Calculated properties

At the HSE12s level, a nanosheet of MgSb₂F₈ shows a theoretical width of the largest electronic gap close to E_F of 6.672 eV and a theoretical energy gap between occupied and unoccupied states of 6.672 eV.
As measured, undoped MgSiN2 (Pna21) has a band gap of 5.6 eV (X-ray emission and absorption). According to DD-r2SCANH, Au substituting for Si in orthorhombic MgSiN2 [Pna21] (25% Au) (remark: doubtful: the cells may differ in a second way, such as a distortion that only some of them made, so their differences needn't come from the stated change) has a theoretical width of the largest electronic gap close to E_F of 2.557 eV, a theoretical energy gap between occupied and unoccupied states of 0.000 eV, a cell spin magnetic moment of 0.111 μ_B and a max. atomic spin moment m_s of 0.038 μ_B.
At the HISS level, the point defect Vac_{O}[0] (2-fold site) in Pb₂K₂Ge₂O₇ [P3̄, No. 147] (26-atom cell) shows a theoretical width of the largest electronic gap close to E_F of 4.565 eV and a theoretical energy gap between occupied and unoccupied states of 4.565 eV.
At the GGA-PBEsol level, MgZrTa2O8 [P2] shows a theoretical width of the largest electronic gap close to E_F of 3.869 eV and a theoretical energy gap between occupied and unoccupied states of 3.869 eV.
According to HSE, a neutral H interstitial in MgCdZnSe3 [Imm2] (30-atom cell) (remark: doubtful) has a theoretical width of the largest electronic gap close to E_F of 1.321 eV.
According to r2SCAN50, the point defect O_{S} (site 3 of 3) in wurtzstannite copper zinc tin sulfide (1 in 16) (remark: doubtful) has a theoretical width of the largest electronic gap close to E_F of 3.846 eV.
According to r2SCAN+D3(BJ), V substituting for Si in SiS2 [P21/c] (1 in 12) has a theoretical width of the largest electronic gap close to E_F of 0.894 eV and a theoretical energy gap between occupied and unoccupied states of 0.894 eV.
According to HSE, a neutral Te-on-Se antisite (site 5 of 5) in Cd4Hg2Se5Te [Cm] (36-atom cell) has a theoretical width of the largest electronic gap close to E_F of 0.755 eV and a theoretical energy gap between occupied and unoccupied states of 0.755 eV.
Experimentally, undoped MgTiO3 (geikielite, R-3) has a band gap of 3.7 eV. At the B1WC level, the point defect Ga_{Ti} in geikielite (magnesium metatitanate) [R3̄, No. 148] (1 in 8) shows a theoretical width of the largest electronic gap close to E_F of 4.331 eV, a theoretical energy gap between occupied and unoccupied states of 0.000 eV, a cell spin magnetic moment of 1 μ_B and a max. atomic spin moment m_s of 0.188 μ_B.
At the r²SCAN level, the point defect Re_{Os} in OsLi₄H₆ [R3̄c, No. 167] (1 in 4) (remark: doubtful: the run may have ended in a false, metastable or unconverged electronic or spin state) shows a theoretical width of the largest electronic gap close to E_F of 2.260 eV and a theoretical energy gap between occupied and unoccupied states of 0.000 eV.
At the HSE level, delafossite CuAlO2 [R-3m] shows a theoretical width of the largest electronic gap close to E_F of 3.513 eV and a theoretical energy gap between occupied and unoccupied states of 3.513 eV.
At the HSE level, InZnNO [Pmc2₁, No. 26] shows a theoretical width of the largest electronic gap close to E_F of 1.101 eV and a theoretical energy gap between occupied and unoccupied states of 1.101 eV.
At the r²SCAN level, the point defect Pb_{Ge} (site 3 of 4) in Ge₅Si₃ [Amm2, No. 38] (1 in 20) shows a theoretical width of the largest electronic gap close to E_F of 0.257 eV and a theoretical energy gap between occupied and unoccupied states of 0.257 eV.
According to HSEsol, PbB₂ZrO₆ [R3̄, No. 148] has a theoretical width of the largest electronic gap close to E_F of 5.426 eV and a theoretical energy gap between occupied and unoccupied states of 5.426 eV.
At the r2SCAN+rVV10 level, the point defect Y_{Ba} in BaH₅O₃Cl [P4/nmm, No. 129] (1 in 4) shows a theoretical width of the largest electronic gap close to E_F of 5.527 eV and a theoretical energy gap between occupied and unoccupied states of 0.000 eV.
According to GGA-PBEsol, the point defect S_{O} (site 3 of 3) in HfBaP₂O₈ [C2/m, No. 12] (1 in 32) has a theoretical width of the largest electronic gap close to E_F of 4.247 eV and a theoretical energy gap between occupied and unoccupied states of 4.247 eV.
At the DFT-LDA level, the point defect P_{S} (site 1 of 3) in AlBiAg₂S₄ [Pmn2₁, No. 31] (12.5% P) shows a theoretical width of the largest electronic gap close to E_F of 0.918 eV and a theoretical energy gap between occupied and unoccupied states of 0.000 eV.
At the evGW0@PBEsol level, the point defect Sb_{As}[0] (next to 4 Al) in Al₃InAs₃Sb [P3m1, No. 156] (32-atom cell) shows a theoretical width of the largest electronic gap close to E_F of 1.137 eV and a theoretical energy gap between occupied and unoccupied states of 1.137 eV.
According to SOGGA11, Zn₃Cd₂S₅ [Cm, No. 8] has a theoretical width of the largest electronic gap close to E_F of 2.134 eV and a theoretical energy gap between occupied and unoccupied states of 2.134 eV.
At the HSE level, ZnMgSiO₄ [C2/m, No. 12] shows a theoretical width of the largest electronic gap close to E_F of 5.213 eV and a theoretical energy gap between occupied and unoccupied states of 5.213 eV.
At the HSE level, the point defect Zn_{Al} in AlGa₃PSb₃ [Pmm2, No. 25] (1 in 4) shows a theoretical width of the largest electronic gap close to E_F of 0.627 eV and a theoretical energy gap between occupied and unoccupied states of 0.000 eV.
At the HSE level, Sn₃Si₄Ge₇ [Imm2, No. 44] shows a theoretical width of the largest electronic gap close to E_F of 0.551 eV and a theoretical energy gap between occupied and unoccupied states of 0.551 eV.
At the r2SCANh level, the point defect Zn_{Cu} (site 1 of 2) in SnNiCu₂O₄ [P2/m, No. 10] (1 in 8) (remark: doubtful: the moment doesn't fit the electron count, so bands are partly filled on this k-mesh) shows a theoretical width of the largest electronic gap close to E_F of 1.106 eV, a theoretical energy gap between occupied and unoccupied states of 0.000 eV, a cell spin magnetic moment of 8 μ_B and a max. atomic spin moment m_s of 1.719 μ_B.
Experiment gives Ga4PAs3 (alloy, F-43m) a band gap of 1.72 eV (film, photoluminescence). According to GW (G0W0 from PBEsol), the point defect As_{P}[0] (site 2 of 2) in Ga₄PAs₃ [Pm, No. 6] (32-atom cell) has a theoretical width of the largest electronic gap close to E_F of 1.591 eV and a theoretical energy gap between occupied and unoccupied states of 1.591 eV.
At the DD-r2SCANH level, In2Si2O7 [Fd-3m] shows a theoretical width of the largest electronic gap close to E_F of 4.957 eV and a theoretical energy gap between occupied and unoccupied states of 4.957 eV.
According to GGA-PBEsol, HfSn2GeO8 [Cmmm] has a theoretical width of the largest electronic gap close to E_F of 1.755 eV and a theoretical energy gap between occupied and unoccupied states of 1.755 eV.
According to HSE, the point defect S_{N} (next to 2 Mg and 2 Ta) in Ta₂MgN₄ [Cmcm, No. 63] (1 in 24) has a theoretical width of the largest electronic gap close to E_F of 1.044 eV and a theoretical energy gap between occupied and unoccupied states of 0.000 eV.
According to DFT-LDA, the point defect Vac_{As}[0] in Al₃InP₃As [Cm, No. 8] (48-atom cell) (remark: doubtful: the moment doesn't fit the electron count, so bands are partly filled on this k-mesh) has a theoretical width of the largest electronic gap close to E_F of 0.768 eV and a theoretical energy gap between occupied and unoccupied states of 0.000 eV.
At the r2SCAN+rVV10 level, a nanosheet of ReWTaS₆ shows a theoretical width of the largest electronic gap close to E_F of 1.389 eV and a theoretical energy gap between occupied and unoccupied states of 1.389 eV.
According to HSE, the point defect As_{Se} (site 5 of 5) in MoW₃S₃Se₅ [Pm, No. 6] (1 in 20) has a theoretical width of the largest electronic gap close to E_F of 1.244 eV and a theoretical energy gap between occupied and unoccupied states of 0.000 eV.
At the AM05 level, VAg₃Te₄ [P4̄3m, No. 215] shows a theoretical width of the largest electronic gap close to E_F of 0.451 eV and a theoretical energy gap between occupied and unoccupied states of 0.451 eV.
At the DD-PBE0 level, the point defect Va_{V}[0] in VAgF₆ [P4₂/mcm, No. 132] (32-atom cell) (remark: doubtful) shows a theoretical width of the largest electronic gap close to E_F of 0.790 eV.